Simulation summary

Q: What does PW91 give for Ta2WCo9 (#164)?
A: The average DOS within approximately ±0.4 eV of the Fermi level is 0.994 states/eV per atom.

Task: estimate the PBE+D3(BJ) result for W3MoS2Te6 (#6) (pressurized to 4 GPa).
Answer: average DOS within approximately ±0.4 eV of the Fermi level 0.320 states/eV per atom

Task: estimate the revPBE result for D03 Fe3Ga (#225) (ferromagnetic (110) sheets with alternating magnetization).
Answer: average DOS within approximately ±0.4 eV of the Fermi level 1.164 states/eV per atom, largest local magnetic moment (spin contribution) 2.318 μ_B and energy difference E − E(FM start) 137.8 meV per Fe atom
In experiments on Fe3Ga (Fm-3m), the ordered moment is 2.5 μB (for Fe).

Task: estimate the r2SCAN result for Ru4Pt2NiAl7 (P4mm).
Answer: average DOS within approximately ±0.4 eV of the Fermi level 0.417 states/eV per atom

Task: estimate the GFN1-xTB (tight binding) result for NbSi3C4 (#156) (remark: doubtful: the average over energy may be far from the value at the Fermi level itself, and can even change the other way).
Answer: average DOS within approximately ±0.4 eV of the Fermi level 0.450 states/eV per atom

Q: What does vdW-DF-cx give for FeB-type TiSi (Pnma) (remark: doubtful: the average over energy may be far from the value at the Fermi level itself, and can even change the other way)?
A: The average DOS within approximately ±0.4 eV of the Fermi level is 0.405 states/eV per atom.

Task: estimate the vdW-DF-cx result for TaNb4CrN6 (#156) ([11-20] axis strained uniaxially by -0.8%).
Answer: average DOS within approximately ±0.4 eV of the Fermi level 0.297 states/eV per atom, E(ε) − E(0) 1.143 meV atom⁻¹ and stress along the uniaxial loading direction (positive for tension) -4.513 GPa

Q: What does PBE+D4 give for Sb4Ga4P5As3 (Cm)?
A: The average DOS within approximately ±0.4 eV of the Fermi level is 0.184 states/eV per atom.